We ran GGA-PBE on tetragonal Cu$_{2}$GaAlTe$_{4}$ (I-4) (biaxially strained by +0.5% in the (001) plane) and found that its volume is 29.1 Å³/atom.
We ran GGA-PBE on Zr3AlN (Cmcm) (-1.5% biaxial strain in the (001) plane) and found that its volume is 17.2 Å³/atom.
When cubic GdPt$_{3}$ (Pm-3m) is calculated with GGA-PBEsol, the volume is 17.0 Å³/atom. Experimentally, it has a volume of 17.12 Å³/atom (diffraction).
When rhombohedral ordered Ga$_{0.5}$Al$_{0.5}$ (R-3m) (biaxially strained by -1% in the (0001) plane) is calculated with PBE+D4 (remark: doubtful: the k-mesh, or the interpolation on it, may be too coarse), the volume is 16.4 Å³/atom.